DFT results

[rVV10] FeBr2 (iron(II) bromide) in P-3m1: lattice constant a = 3.749 Å, lattice constant c = 6.149 Å; vs lab value: a = 3.74 Å (CdI2 type)
[revPBE+D3] zirconium nickel tin half-Heusler: lattice constant a = 6.059 Å; vs lab value: a = 6.108 Å (laboratory powder XRD)
[r2SCAN+rVV10] pyrite-type NiS2 in Pa-3: lattice constant a = 5.669 Å; vs lab value: a = 5.676 Å (pyrite)
[MS2] NiTa2O6 in P42/mnm: lattice constant a = 4.728 Å, lattice constant c = 9.049 Å; vs lab value: a = 4.722, c = 9.15 Å (tri-rutile, powder, diffraction)